Crystal; Space group; System; Functional; Remark; Result; experimental value
rhombohedral GeSb2Se4; R3m, No. 160; -; rev-vdW-DF2; -; "theoretical width of the largest electronic gap close to EF 0.251 eV; theoretical energy separation between the highest filled and lowest empty states 0.251 eV"; -
Si8Ge7C; Pm; -; PET-MAD-S 1.6 (machine-learned potential); -; V/N 19.9 Å3/atom; -
monoclinic Li2Si2O5; P2, No. 3; -; HSE06@PBE; -; "theoretical width of the largest electronic gap close to EF 6.970 eV; theoretical energy separation between the highest filled and lowest empty states 6.970 eV"; -
monoclinic In5GaSe4S2; Cm, No. 8; two-dimensional (2D) nanosheet, 2 ML; HSE06@PBE; -; theoretical VBM–CBM gap 1.82 eV; -
ZrSi2-type HfSi2(001) surface; -; 7.3-Å-thick slab; DFT-PBE; -; mean density of states in a window of roughly ±0.2 eV centred on EF 0.354 states/eV per atom; -
tetragonal In2AlSbAs2; I-4m2, No. 119; neutral aluminum vacancy (V_Al), -3% biaxial epitaxial strain on (001) (ordered-phase indexing), 30-atom simulation cell, elemental phases as reference; MACE-MPA-0 (machine-learned potential); -; E_f 2.24 eV; -
WS2; P63/mmc; sheet, 1 layer; vdW-DF; -; formation energy from the elements -0.86 eV atom⁻¹; -
orthorhombic WP2; -; -; PET-OMAD-S (machine-learned potential); -; V/N 14.5 Å3/atom; volume 14.64 Å³/atom (diffraction)
cubic Hf4Co7Ge6; Im-3m, No. 229; neutral hafnium vacancy (V_Hf), 34 atoms per supercell, pure elements as reference; PET-OMat-S (machine-learned potential); -; E_f 2.86 eV; -
monoclinic ordered Hf0.5Zr0.5O2; P2_1/m, No. 11; -; DFT-PBE; -; formation energy from the elements -3.45 eV atom⁻¹; -
orthorhombic CaMgHfGe2; Cmmm, No. 65; -; DFT-PBE; -; mean density of states in a window of roughly ±0.4 eV centred on EF 0.342 states/eV per atom; -
trigonal LiGaSSe; P3m1, No. 156; -; DFT-PBE; -; "cell length a 3.667 Å; c-axis length 6.274 Å"; -
trigonal HfZr2N3(10-10) surface; P-3m1, No. 164; 8.3-Å-thick slab; vdW-DF-C09; doubtful: it includes the strain energy of another functional's geometry; surface energy γ 3.21 J/m2; -
rhombohedral Sb; R-3m; -; vdW-DF; -; mean density of states in a window of roughly ±0.4 eV centred on EF 0.221 states/eV per atom; -
TiNbAlC; P-6m2; -; DFT-PBE; -; incompressibility 161 GPa; TiNbAlC (alloy, P63/mmc): bulk modulus 183 GPa (synchrotron XRD in diamond anvil cell)
RuO2; P42/mnm; neutral B interstitial, 24-atom cell, Ru-rich; DFT-PBE; doubtful: it includes the strain energy of another functional's geometry; E_f -1.09 eV; -